Computed values

r²SCAN+rVV10 predicts that a copper-on-tin substitution in rutile tin dioxide (sublattice concentration 1/8) (remark: doubtful: the moment doesn't fit the electron count, so bands are partly filled on this k-mesh) has a total spin magnetic moment of the cell of 0.509 μ_B and a maximum local spin moment of 0.242 μ_B.

LDA predicts that In substituting for Ga in GaAl3N4 in P21 (1 in 4) (remark: doubtful: it includes the strain energy of another functional's geometry) has a substitutional energy of 1.60 eV.

r²SCAN predicts that a neutral In vacancy (site 2 of 5) in In5N2P3 in Cm (30-atom cell) has a displacement d<sub>max</sub> of the most displaced host atom of 2.399 Å.

r²SCAN predicts that MgScZrIr in F-43m, no. 216 has an enthalpy of formation of -0.55 eV atom⁻¹.

r²SCAN predicts that a neutral selenium self-interstitial in Pd<sub>3</sub>Se<sub>2</sub> in R32, no. 155 (calculated in a cell of 45 atoms) has a displacement d<sub>max</sub> of the most displaced host atom of 2.291 Å.

HSE12 predicts that the (010) surface of IrSb2 in P21/c (13.1 Å film) has a calculated band-gap energy of 0.40 eV. Experiment gives bulk IrSb2 (P21/c) a band gap of 0.98 eV (polycrystal, from high-temperature transport measurements).

PBEsol predicts that the (111) surface of Ti6Al2C in Fm-3m (9.4 Å film) has a mean distance to the closest neighbouring atom of 2.239 Å, a slab thickness between the outermost nuclei of 7.209 Å and a separation of the closest pair of atoms of 2.040 Å.

r²SCAN predicts that a tungsten-on-zirconium substitution (4-fold site) in Zr<sub>5</sub>Si<sub>2</sub>As in Fmmm, no. 69 (sublattice concentration 1/20) has a cell length a of 9.721 Å, a lattice parameter b of 9.723 Å, a cell parameter along the c axis of 12.80 Å, an average distance from the dopant site to its 4 nearest neighbors of 2.639 Å and a ΔV<sub>atom</sub>/V<sub>atom</sub> of -1.109 %.

r²SCAN predicts that the (110) surface of LaAuSn in F-43m (4.9 Å film) has a mean distance to the closest neighbouring atom of 2.855 Å, a slab thickness between the outermost nuclei of 2.386 Å and a separation of the closest pair of atoms of 2.822 Å.

r²SCAN+D4 gives the (112̄0) Bi1 K2 Rb1 surface in P6̄m2 (slab thickness = 6.2 Å) a calculated band-gap energy of 0.23 eV.

vdW-DF-cx gives Sn4Bi2P in R-3m an elastic constant C<sub>33</sub> of 59.44 GPa, an elastic constant C<sub>44</sub> of 36.01 GPa, a polycrystalline Poisson's ratio ν (Hill average) of 0.307, a longitudinal wave speed c<sub>L</sub> in a polycrystal of 3.136 km s⁻¹, a polycrystalline shear wave velocity of 1.655 km s⁻¹ and a Θ<sub>D</sub> (elastic) of 179.7 K.

HISS gives a Mg<sub>3</sub>RhGa<sub>2</sub>(0 0 1) slab in Immm, no. 71 (d<sub>slab</sub> = 7.7 Å) a density of states N(E) averaged over approximately E<sub>F</sub> ± 0.2 eV of 0.458 states/eV per atom.

PBEsol predicts that the (100) surface of SrRuPF in P4/nmm (4.0 Å film) has a surface energy σ of 1.28 J/m2.

WC gives RuPtNi2 in P4/mmm (remark: doubtful: it includes the strain energy of another functional's geometry) an enthalpy of formation of 0.02 eV atom⁻¹.

HSE06 predicts that a ScWN<sub>3</sub>(0 1 0) slab in P2<sub>1</sub>/m, no. 11 (d<sub>slab</sub> = 3.5 Å) has a calculated band-gap energy of 2.42 eV.

v2-sregTM gives a Pd<sub>4</sub>Au<sub>4</sub>Bi(1 1 0) slab in I4/mmm, no. 139 (d<sub>slab</sub> = 12.3 Å) a density of states N(E) averaged over approximately E<sub>F</sub> ± 0.2 eV of 0.380 states/eV per atom.

r²SCAN predicts that an Y<sub>2</sub>Pd<sub>2</sub>In(1 0 0) slab in P4/mbm, no. 127 (d<sub>slab</sub> = 7.7 Å) has a WF of 3.12 eV.

HSE06 gives an oxygen-on-nitrogen substitution in Zr<sub>3</sub>AlN<sub>2</sub> in P6<sub>3</sub>/mmc, no. 194 (sublattice concentration 1/12) a density of states N(E) averaged over approximately E<sub>F</sub> ± 0.4 eV of 0.291 states/eV per atom.

PBEsol+DMFT predicts that Nb<sub>2</sub>FeGa<sub>3</sub> in P6<sub>3</sub>/mmc, no. 194 has a maximum long-time d-shell magnetic moment in the paramagnetic phase of 0.888 μ_B, a max. d-shell μ<sub>inst</sub> of 1.935 μ_B and a quasiparticle mass enhancement of 1.706.

PBEsol predicts that a neutral vacant lead site (site 2 of 2) in Pb<sub>2</sub>HfTiO<sub>6</sub> in Cm, no. 8 (relative to the pure elements, supercell of 30 atoms) has a defect formation energy of 4.52 eV.

LDA gives Pb<sub>3</sub>Se<sub>2</sub>S in Cmcm, no. 63 a Θ<sub>D</sub> (elastic) of 193.7 K.

r²SCAN gives a neutral vacant sulfur site (next to 6 Y) in MgY<sub>2</sub>S<sub>3</sub> in P-3m1, no. 164 (relative to the pure elements, supercell of 24 atoms) a defect formation energy of 4.88 eV.

HSE06 gives CdHg<sub>2</sub>STe<sub>2</sub> in Cmc2<sub>1</sub>, no. 36 a calculated smallest direct gap of 0.616 eV.

r²SCAN predicts that Nb<sub>2</sub>Zn<sub>3</sub>Ga in R-3m, no. 166 has a cell length a of 4.983 Å and a cell parameter along the c axis of 12.44 Å.